DFT results

ordered MnHgS1.5Te0.5 [Pmmm] / DFT (PBEsol) (remark: not the ground state) / net magnetic moment: 1.2 μB per atom
La2RuAlO6 [R-3] / HSE06 hybrid DFT / net magnetic moment: 0.1 μB per atom
MnFeCo3PtNi2 [P2/m] / HSE12 / net magnetic moment: 1.9 μB per atom
MnFe4 [C2/m], +2.4% biaxial strain in the (001) plane / r2SCAN meta-GGA / net magnetic moment: 2.7 μB per atom
U3Si2C2 [I4/mmm] / mBEEF / net magnetic moment: 0.7 μB per atom
NiPt [Amm2], +1% [001] uniaxial strain, lateral dimensions fixed / DFT (PBEsol) / net magnetic moment: 0.6 μB per atom [measured: unstrained Ni0.5Pt0.5 (alloy, Fm-3m): saturation moment per atom = 0.22 μB (average moment per atom)]
MoBO4 [I-4], with the lattice vectors of CrBO4 / DFT (PBEsol) / net magnetic moment: 0.2 μB per atom
MnNi5Al4 [P4/mmm] / DFT-LDA / net magnetic moment: 0.4 μB per atom
U3O8 [P-62m] / DFT (PBEsol) / net magnetic moment: 0.2 μB per atom
VO2 [Fm-3m] / LDA+U / net magnetic moment: 0.3 μB per atom
MnFe3Co3Pt [Pmm2] / BEEF-vdW / net magnetic moment: 2.1 μB per atom
SrMnSb2 [P4/nmm], -0.75% biaxial strain parallel to (001) / DFT (PBEsol) / net magnetic moment: 0.0 μB per atom
CoCr2Se4 [C2/m], +3% biaxial strain in the (001) plane, other dimensions held / vdW-DF-C09 / net magnetic moment: 1.0 μB per atom
FePt2Pd6 [C2/m], +4.5% [001]/[010] shear strain / vdW-DF2 / net magnetic moment: 0.5 μB per atom
TiCo4Ge3 [I4/mmm], -2.4% biaxial strain parallel to (001) / r2SCAN meta-GGA / net magnetic moment: 0.5 μB per atom
L12 TiCo3 [Pm-3m], +1.5% uniaxial strain along [111] / TASK (remark: doubtful) / net magnetic moment: 0.7 μB per atom
TiCo6Pt5 [Cmmm] / r2SCAN+rVV10 (remark: doubtful) / net magnetic moment: 1.0 μB per atom
Ni2Co2PtAl5 [C2/m], with the lattice vectors of Ir2Co2PtAl5 / r2SCAN meta-GGA / net magnetic moment: 0.2 μB per atom
VAu2 [Cmcm], +3.6% biaxial strain in the (010) plane / optB86b-vdW / net magnetic moment: 0.0 μB per atom
IrPd5Ni6 [Pmm2] / r2SCAN meta-GGA / net magnetic moment: 0.6 μB per atom
CoMn3 [P4/nmm] / DFT-LDA / net magnetic moment: 0.0 μB per atom
Mn4Rh4Ir3PtSi4 [P-43m] / r2SCAN meta-GGA / net magnetic moment: 1.3 μB per atom
Mn3Sn [Pm-3n] / DFT (PBEsol) (remark: not the ground state) / net magnetic moment: 1.1 μB per atom
Sc2Fe3Ir [R-3m], ++− spin pattern / LDA+SOC / net magnetic moment: 0.1 μB per atom